First-principles data

a learned potential, harmonic, on a structure that the potential relaxed and DFT didn't run on Ba2PbZrO6 (P4/nbm) finished: wavenumber of the lowest-lying q = 0 optical phonon computed with an ML potential (negative for an unstable mode) = 42 cm⁻¹, highest zone-centre mode wavenumber from an ML force field neglecting LO/TO splitting = 803 cm⁻¹, minimum phonon frequency over cell-doubling q-points with a machine-learned interatomic potential (negative values denote imaginary frequencies) = 27 cm⁻¹, largest imaginary phonon frequency from a machine-learning potential (given as negative, 0 if none) = 0 cm⁻¹, highest phonon frequency from a machine-learned interatomic potential = 803 cm⁻¹, mean phonon frequency ⟨ω⟩ (MLIP) = 273 cm⁻¹
PET-OMat, harmonic (on a structure that the potential relaxed and DFT didn't) run on Co2WP3 (P-6m2, hexagonal), element: Co finished: wavenumber of the lowest-lying q = 0 optical phonon computed with an ML potential (negative for an unstable mode) = 137 cm⁻¹, highest zone-centre mode wavenumber from an ML force field neglecting LO/TO splitting = 368 cm⁻¹, minimum phonon frequency over cell-doubling q-points with a machine-learned interatomic potential (negative values denote imaginary frequencies) = -93 cm⁻¹, largest imaginary phonon frequency from a machine-learning potential (given as negative, 0 if none) = -93 cm⁻¹, highest phonon frequency from a machine-learned interatomic potential = 412 cm⁻¹
a learned potential, harmonic, on a structure that the potential relaxed and DFT didn't run on RbKSiO3 (Ama2) finished: wavenumber of the lowest-lying q = 0 optical phonon computed with an ML potential (negative for an unstable mode) = 71 cm⁻¹, highest zone-centre mode wavenumber from an ML force field neglecting LO/TO splitting = 1034 cm⁻¹, minimum phonon frequency over cell-doubling q-points with a machine-learned interatomic potential (negative values denote imaginary frequencies) = -48 cm⁻¹, largest imaginary phonon frequency from a machine-learning potential (given as negative, 0 if none) = -49 cm⁻¹, highest phonon frequency from a machine-learned interatomic potential = 1100 cm⁻¹
a learned potential, harmonic, on a structure that the potential relaxed and DFT didn't run on BeLa2O4 (Pnma, orthorhombic) finished: wavenumber of the lowest-lying q = 0 optical phonon computed with an ML potential (negative for an unstable mode) = -72 cm⁻¹, highest zone-centre mode wavenumber from an ML force field neglecting LO/TO splitting = 853 cm⁻¹, minimum phonon frequency over cell-doubling q-points with a machine-learned interatomic potential (negative values denote imaginary frequencies) = -30 cm⁻¹, largest imaginary phonon frequency from a machine-learning potential (given as negative, 0 if none) = -72 cm⁻¹, highest phonon frequency from a machine-learned interatomic potential = 891 cm⁻¹
a learned potential, harmonic, on a structure that the potential relaxed and DFT didn't run on LiSb5S8 (C2/m, monoclinic) finished: wavenumber of the lowest-lying q = 0 optical phonon computed with an ML potential (negative for an unstable mode) = -67 cm⁻¹, highest zone-centre mode wavenumber from an ML force field neglecting LO/TO splitting = 348 cm⁻¹, minimum phonon frequency over cell-doubling q-points with a machine-learned interatomic potential (negative values denote imaginary frequencies) = -66 cm⁻¹, largest imaginary phonon frequency from a machine-learning potential (given as negative, 0 if none) = -67 cm⁻¹, highest phonon frequency from a machine-learned interatomic potential = 361 cm⁻¹
a learned potential, harmonic, on a structure that the potential relaxed and DFT didn't run on SnRb2S3 (C2/c, monoclinic) finished: wavenumber of the lowest-lying q = 0 optical phonon computed with an ML potential (negative for an unstable mode) = 48 cm⁻¹, highest zone-centre mode wavenumber from an ML force field neglecting LO/TO splitting = 396 cm⁻¹, minimum phonon frequency over cell-doubling q-points with a machine-learned interatomic potential (negative values denote imaginary frequencies) = -23 cm⁻¹, largest imaginary phonon frequency from a machine-learning potential (given as negative, 0 if none) = -23 cm⁻¹, highest phonon frequency from a machine-learned interatomic potential = 409 cm⁻¹
PET-MAD, harmonic (on a structure that the potential relaxed and DFT didn't) run on ScLiSe2 (P3m1, trigonal), element: Li finished: wavenumber of the lowest-lying q = 0 optical phonon computed with an ML potential (negative for an unstable mode) = 110 cm⁻¹, highest zone-centre mode wavenumber from an ML force field neglecting LO/TO splitting = 372 cm⁻¹, minimum phonon frequency over cell-doubling q-points with a machine-learned interatomic potential (negative values denote imaginary frequencies) = 14 cm⁻¹, largest imaginary phonon frequency from a machine-learning potential (given as negative, 0 if none) = 0 cm⁻¹, highest phonon frequency from a machine-learned interatomic potential = 423 cm⁻¹, mean phonon frequency ⟨ω⟩ (MLIP) = 188 cm⁻¹
PET-MAD, harmonic (on a structure that the potential relaxed and DFT didn't) run on ThPtO (P4/nmm, tetragonal) finished: wavenumber of the lowest-lying q = 0 optical phonon computed with an ML potential (negative for an unstable mode) = 43 cm⁻¹, highest zone-centre mode wavenumber from an ML force field neglecting LO/TO splitting = 471 cm⁻¹, minimum phonon frequency over cell-doubling q-points with a machine-learned interatomic potential (negative values denote imaginary frequencies) = 12 cm⁻¹, largest imaginary phonon frequency from a machine-learning potential (given as negative, 0 if none) = 0 cm⁻¹, highest phonon frequency from a machine-learned interatomic potential = 525 cm⁻¹, mean phonon frequency ⟨ω⟩ (MLIP) = 178 cm⁻¹
a learned potential, harmonic, on a structure that the potential relaxed and DFT didn't run on CsKTa2S6 (P1), element: K finished: wavenumber of the lowest-lying q = 0 optical phonon computed with an ML potential (negative for an unstable mode) = 27 cm⁻¹, highest zone-centre mode wavenumber from an ML force field neglecting LO/TO splitting = 449 cm⁻¹, minimum phonon frequency over cell-doubling q-points with a machine-learned interatomic potential (negative values denote imaginary frequencies) = 15 cm⁻¹, largest imaginary phonon frequency from a machine-learning potential (given as negative, 0 if none) = 0 cm⁻¹, highest phonon frequency from a machine-learned interatomic potential = 453 cm⁻¹, mean phonon frequency ⟨ω⟩ (MLIP) = 183 cm⁻¹
PET-OMAD, harmonic (on a structure that the potential relaxed and DFT didn't) run on CsRbP2Se6 (Imm2), element: Rb finished: wavenumber of the lowest-lying q = 0 optical phonon computed with an ML potential (negative for an unstable mode) = 31 cm⁻¹, highest zone-centre mode wavenumber from an ML force field neglecting LO/TO splitting = 494 cm⁻¹, minimum phonon frequency over cell-doubling q-points with a machine-learned interatomic potential (negative values denote imaginary frequencies) = -20 cm⁻¹, largest imaginary phonon frequency from a machine-learning potential (given as negative, 0 if none) = -20 cm⁻¹, highest phonon frequency from a machine-learned interatomic potential = 502 cm⁻¹
PET-MAD, harmonic (on a structure that the potential relaxed and DFT didn't) run on NaH (sodium hydride) (Fm-3m, cubic), element: Na finished: wavenumber of the lowest-lying q = 0 optical phonon computed with an ML potential (negative for an unstable mode) = 485 cm⁻¹, highest zone-centre mode wavenumber from an ML force field neglecting LO/TO splitting = 485 cm⁻¹, minimum phonon frequency over cell-doubling q-points with a machine-learned interatomic potential (negative values denote imaginary frequencies) = 123 cm⁻¹, largest imaginary phonon frequency from a machine-learning potential (given as negative, 0 if none) = 0 cm⁻¹, highest phonon frequency from a machine-learned interatomic potential = 894 cm⁻¹, mean phonon frequency ⟨ω⟩ (MLIP) = 424 cm⁻¹; vs expt.: highest zone-centre phonon 500.3 cm⁻¹ (powder, zone-centre TO phonon)
PET-MAD, harmonic (on a structure that the potential relaxed and DFT didn't) run on Al3InLa4 (Amm2, orthorhombic) finished: wavenumber of the lowest-lying q = 0 optical phonon computed with an ML potential (negative for an unstable mode) = 63 cm⁻¹, highest zone-centre mode wavenumber from an ML force field neglecting LO/TO splitting = 286 cm⁻¹, minimum phonon frequency over cell-doubling q-points with a machine-learned interatomic potential (negative values denote imaginary frequencies) = 49 cm⁻¹, largest imaginary phonon frequency from a machine-learning potential (given as negative, 0 if none) = 0 cm⁻¹, highest phonon frequency from a machine-learned interatomic potential = 287 cm⁻¹, mean phonon frequency ⟨ω⟩ (MLIP) = 130 cm⁻¹
a learned potential, harmonic, on a structure that the potential relaxed and DFT didn't run on PtBaH3 (I4/mcm, tetragonal) finished: wavenumber of the lowest-lying q = 0 optical phonon computed with an ML potential (negative for an unstable mode) = -859 cm⁻¹, highest zone-centre mode wavenumber from an ML force field neglecting LO/TO splitting = 1746 cm⁻¹, minimum phonon frequency over cell-doubling q-points with a machine-learned interatomic potential (negative values denote imaginary frequencies) = -808 cm⁻¹, largest imaginary phonon frequency from a machine-learning potential (given as negative, 0 if none) = -859 cm⁻¹, highest phonon frequency from a machine-learned interatomic potential = 1759 cm⁻¹
PET-MAD, harmonic (on a structure that the potential relaxed and DFT didn't) run on gamma-titanium monohydride (P42/mmc, tetragonal), element: Ti finished: wavenumber of the lowest-lying q = 0 optical phonon computed with an ML potential (negative for an unstable mode) = 240 cm⁻¹, highest zone-centre mode wavenumber from an ML force field neglecting LO/TO splitting = 1545 cm⁻¹, minimum phonon frequency over cell-doubling q-points with a machine-learned interatomic potential (negative values denote imaginary frequencies) = 143 cm⁻¹, largest imaginary phonon frequency from a machine-learning potential (given as negative, 0 if none) = 0 cm⁻¹, highest phonon frequency from a machine-learned interatomic potential = 1546 cm⁻¹, mean phonon frequency ⟨ω⟩ (MLIP) = 785 cm⁻¹
PET-MAD, harmonic (on a structure that the potential relaxed and DFT didn't) run on Ga5Te6Cl3 (Pm, monoclinic) finished: wavenumber of the lowest-lying q = 0 optical phonon computed with an ML potential (negative for an unstable mode) = 30 cm⁻¹, highest zone-centre mode wavenumber from an ML force field neglecting LO/TO splitting = 383 cm⁻¹, minimum phonon frequency over cell-doubling q-points with a machine-learned interatomic potential (negative values denote imaginary frequencies) = 8 cm⁻¹, largest imaginary phonon frequency from a machine-learning potential (given as negative, 0 if none) = 0 cm⁻¹, highest phonon frequency from a machine-learned interatomic potential = 384 cm⁻¹, mean phonon frequency ⟨ω⟩ (MLIP) = 136 cm⁻¹
a learned potential, harmonic, on a structure that the potential relaxed and DFT didn't run on Ni3Zr3Sb4 (I-43d, cubic), element: Sb finished: wavenumber of the lowest-lying q = 0 optical phonon computed with an ML potential (negative for an unstable mode) = 95 cm⁻¹, highest zone-centre mode wavenumber from an ML force field neglecting LO/TO splitting = 287 cm⁻¹, minimum phonon frequency over cell-doubling q-points with a machine-learned interatomic potential (negative values denote imaginary frequencies) = 67 cm⁻¹, largest imaginary phonon frequency from a machine-learning potential (given as negative, 0 if none) = 0 cm⁻¹, highest phonon frequency from a machine-learned interatomic potential = 288 cm⁻¹, mean phonon frequency ⟨ω⟩ (MLIP) = 166 cm⁻¹
PET-OMAD, harmonic, on a structure that the potential relaxed and DFT didn't run on Ba3GeO (Imma, orthorhombic), element: Ba finished: wavenumber of the lowest-lying q = 0 optical phonon computed with an ML potential (negative for an unstable mode) = 9 cm⁻¹, highest zone-centre mode wavenumber from an ML force field neglecting LO/TO splitting = 296 cm⁻¹, minimum phonon frequency over cell-doubling q-points with a machine-learned interatomic potential (negative values denote imaginary frequencies) = -38 cm⁻¹, largest imaginary phonon frequency from a machine-learning potential (given as negative, 0 if none) = -38 cm⁻¹, highest phonon frequency from a machine-learned interatomic potential = 309 cm⁻¹
a learned potential, harmonic, on a structure that the potential relaxed and DFT didn't run on Li3NaCsCl5 (Pm, monoclinic) finished: wavenumber of the lowest-lying q = 0 optical phonon computed with an ML potential (negative for an unstable mode) = 48 cm⁻¹, highest zone-centre mode wavenumber from an ML force field neglecting LO/TO splitting = 424 cm⁻¹, minimum phonon frequency over cell-doubling q-points with a machine-learned interatomic potential (negative values denote imaginary frequencies) = 24 cm⁻¹, largest imaginary phonon frequency from a machine-learning potential (given as negative, 0 if none) = 0 cm⁻¹, highest phonon frequency from a machine-learned interatomic potential = 460 cm⁻¹, mean phonon frequency ⟨ω⟩ (MLIP) = 182 cm⁻¹
a learned potential, harmonic, on a structure that the potential relaxed and DFT didn't run on AgNaTe6 (Pm-3m, cubic) finished: wavenumber of the lowest-lying q = 0 optical phonon computed with an ML potential (negative for an unstable mode) = 39 cm⁻¹, highest zone-centre mode wavenumber from an ML force field neglecting LO/TO splitting = 199 cm⁻¹, minimum phonon frequency over cell-doubling q-points with a machine-learned interatomic potential (negative values denote imaginary frequencies) = 18 cm⁻¹, largest imaginary phonon frequency from a machine-learning potential (given as negative, 0 if none) = -47 cm⁻¹, highest phonon frequency from a machine-learned interatomic potential = 200 cm⁻¹
PET-OMAD, harmonic (on a structure that the potential relaxed and DFT didn't) run on Ba2KAsO (P4/mmm, tetragonal), element: Ba finished: wavenumber of the lowest-lying q = 0 optical phonon computed with an ML potential (negative for an unstable mode) = -28 cm⁻¹, highest zone-centre mode wavenumber from an ML force field neglecting LO/TO splitting = 324 cm⁻¹, minimum phonon frequency over cell-doubling q-points with a machine-learned interatomic potential (negative values denote imaginary frequencies) = -44 cm⁻¹, largest imaginary phonon frequency from a machine-learning potential (given as negative, 0 if none) = -44 cm⁻¹, highest phonon frequency from a machine-learned interatomic potential = 352 cm⁻¹
a learned potential, harmonic, on a structure that the potential relaxed and DFT didn't run on Al2NaKB2O7 (Pm, monoclinic) finished: wavenumber of the lowest-lying q = 0 optical phonon computed with an ML potential (negative for an unstable mode) = 37 cm⁻¹, highest zone-centre mode wavenumber from an ML force field neglecting LO/TO splitting = 1313 cm⁻¹, minimum phonon frequency over cell-doubling q-points with a machine-learned interatomic potential (negative values denote imaginary frequencies) = -17 cm⁻¹, highest phonon frequency from a machine-learned interatomic potential = 1439 cm⁻¹
a learned potential, harmonic, on a structure that the potential relaxed and DFT didn't run on NaAlF4 (sodium tetrafluoroaluminate) (P21/m, monoclinic) finished: wavenumber of the lowest-lying q = 0 optical phonon computed with an ML potential (negative for an unstable mode) = 51 cm⁻¹, highest zone-centre mode wavenumber from an ML force field neglecting LO/TO splitting = 755 cm⁻¹, minimum phonon frequency over cell-doubling q-points with a machine-learned interatomic potential (negative values denote imaginary frequencies) = 6 cm⁻¹, largest imaginary phonon frequency from a machine-learning potential (given as negative, 0 if none) = 0 cm⁻¹, highest phonon frequency from a machine-learned interatomic potential = 850 cm⁻¹, mean phonon frequency ⟨ω⟩ (MLIP) = 330 cm⁻¹
a learned potential, harmonic, on a structure that the potential relaxed and DFT didn't run on Cu2BeSnTe4 (I-42m) finished: wavenumber of the lowest-lying q = 0 optical phonon computed with an ML potential (negative for an unstable mode) = 53 cm⁻¹, highest zone-centre mode wavenumber from an ML force field neglecting LO/TO splitting = 487 cm⁻¹, minimum phonon frequency over cell-doubling q-points with a machine-learned interatomic potential (negative values denote imaginary frequencies) = 36 cm⁻¹, largest imaginary phonon frequency from a machine-learning potential (given as negative, 0 if none) = 0 cm⁻¹, highest phonon frequency from a machine-learned interatomic potential = 491 cm⁻¹, mean phonon frequency ⟨ω⟩ (MLIP) = 161 cm⁻¹
a learned potential, harmonic, on a structure that the potential relaxed and DFT didn't run on PbCaCs2F6 (Fm-3m, cubic) finished: wavenumber of the lowest-lying q = 0 optical phonon computed with an ML potential (negative for an unstable mode) = -34 cm⁻¹, highest zone-centre mode wavenumber from an ML force field neglecting LO/TO splitting = 458 cm⁻¹, minimum phonon frequency over cell-doubling q-points with a machine-learned interatomic potential (negative values denote imaginary frequencies) = -19 cm⁻¹, largest imaginary phonon frequency from a machine-learning potential (given as negative, 0 if none) = -34 cm⁻¹, highest phonon frequency from a machine-learned interatomic potential = 467 cm⁻¹
a learned potential, harmonic, on a structure that the potential relaxed and DFT didn't run on Rh3ScB2 (P-62m, hexagonal), element: Sc finished: wavenumber of the lowest-lying q = 0 optical phonon computed with an ML potential (negative for an unstable mode) = 54 cm⁻¹, highest zone-centre mode wavenumber from an ML force field neglecting LO/TO splitting = 646 cm⁻¹, minimum phonon frequency over cell-doubling q-points with a machine-learned interatomic potential (negative values denote imaginary frequencies) = 8 cm⁻¹, highest phonon frequency from a machine-learned interatomic potential = 750 cm⁻¹
PET-OMAD, harmonic, on a structure that the potential relaxed and DFT didn't run on YTc2 (P63/mmc), at: M finished: wavenumber of the lowest-lying q = 0 optical phonon computed with an ML potential (negative for an unstable mode) = 84 cm⁻¹, highest zone-centre mode wavenumber from an ML force field neglecting LO/TO splitting = 245 cm⁻¹, minimum phonon frequency over cell-doubling q-points with a machine-learned interatomic potential (negative values denote imaginary frequencies) = 41 cm⁻¹, largest imaginary phonon frequency from a machine-learning potential (given as negative, 0 if none) = 0 cm⁻¹, highest phonon frequency from a machine-learned interatomic potential = 245 cm⁻¹, mean phonon frequency ⟨ω⟩ (MLIP) = 153 cm⁻¹
a learned potential, harmonic, on a structure that the potential relaxed and DFT didn't run on ZnCN2 (zinc cyanamide) (P42/mmc, tetragonal) finished: wavenumber of the lowest-lying q = 0 optical phonon computed with an ML potential (negative for an unstable mode) = 33 cm⁻¹, highest zone-centre mode wavenumber from an ML force field neglecting LO/TO splitting = 2290 cm⁻¹, minimum phonon frequency over cell-doubling q-points with a machine-learned interatomic potential (negative values denote imaginary frequencies) = -26 cm⁻¹, largest imaginary phonon frequency from a machine-learning potential (given as negative, 0 if none) = -30 cm⁻¹, highest phonon frequency from a machine-learned interatomic potential = 2320 cm⁻¹
PET-MAD, harmonic (on a structure that the potential relaxed and DFT didn't) run on LuBiS3 (R3c) finished: wavenumber of the lowest-lying q = 0 optical phonon computed with an ML potential (negative for an unstable mode) = 43 cm⁻¹, highest zone-centre mode wavenumber from an ML force field neglecting LO/TO splitting = 333 cm⁻¹, minimum phonon frequency over cell-doubling q-points with a machine-learned interatomic potential (negative values denote imaginary frequencies) = 33 cm⁻¹, largest imaginary phonon frequency from a machine-learning potential (given as negative, 0 if none) = 0 cm⁻¹, highest phonon frequency from a machine-learned interatomic potential = 334 cm⁻¹, mean phonon frequency ⟨ω⟩ (MLIP) = 157 cm⁻¹
a learned potential, harmonic, on a structure that the potential relaxed and DFT didn't run on Ta3KO5F6 (R32, rhombohedral) finished: wavenumber of the lowest-lying q = 0 optical phonon computed with an ML potential (negative for an unstable mode) = 82 cm⁻¹, highest zone-centre mode wavenumber from an ML force field neglecting LO/TO splitting = 904 cm⁻¹, minimum phonon frequency over cell-doubling q-points with a machine-learned interatomic potential (negative values denote imaginary frequencies) = -30 cm⁻¹, largest imaginary phonon frequency from a machine-learning potential (given as negative, 0 if none) = -43 cm⁻¹, highest phonon frequency from a machine-learned interatomic potential = 925 cm⁻¹
a learned potential, harmonic, on a structure that the potential relaxed and DFT didn't run on Mo2Nb2O11 (C2/m, monoclinic) finished: wavenumber of the lowest-lying q = 0 optical phonon computed with an ML potential (negative for an unstable mode) = 47 cm⁻¹, highest zone-centre mode wavenumber from an ML force field neglecting LO/TO splitting = 1022 cm⁻¹, minimum phonon frequency over cell-doubling q-points with a machine-learned interatomic potential (negative values denote imaginary frequencies) = 29 cm⁻¹, largest imaginary phonon frequency from a machine-learning potential (given as negative, 0 if none) = 0 cm⁻¹, highest phonon frequency from a machine-learned interatomic potential = 1033 cm⁻¹, mean phonon frequency ⟨ω⟩ (MLIP) = 405 cm⁻¹
PET-MAD, harmonic, on a structure that the potential relaxed and DFT didn't run on LiNa2PO4 (I-4, tetragonal) finished: wavenumber of the lowest-lying q = 0 optical phonon computed with an ML potential (negative for an unstable mode) = 111 cm⁻¹, highest zone-centre mode wavenumber from an ML force field neglecting LO/TO splitting = 992 cm⁻¹, minimum phonon frequency over cell-doubling q-points with a machine-learned interatomic potential (negative values denote imaginary frequencies) = -10 cm⁻¹, largest imaginary phonon frequency from a machine-learning potential (given as negative, 0 if none) = -44 cm⁻¹, highest phonon frequency from a machine-learned interatomic potential = 1078 cm⁻¹
PET-MAD, harmonic (on a structure that the potential relaxed and DFT didn't) run on PtAg2Br6 (P-3, trigonal), element: Br finished: wavenumber of the lowest-lying q = 0 optical phonon computed with an ML potential (negative for an unstable mode) = 14 cm⁻¹, highest zone-centre mode wavenumber from an ML force field neglecting LO/TO splitting = 225 cm⁻¹, minimum phonon frequency over cell-doubling q-points with a machine-learned interatomic potential (negative values denote imaginary frequencies) = 8 cm⁻¹, largest imaginary phonon frequency from a machine-learning potential (given as negative, 0 if none) = 0 cm⁻¹, highest phonon frequency from a machine-learned interatomic potential = 230 cm⁻¹, mean phonon frequency ⟨ω⟩ (MLIP) = 105 cm⁻¹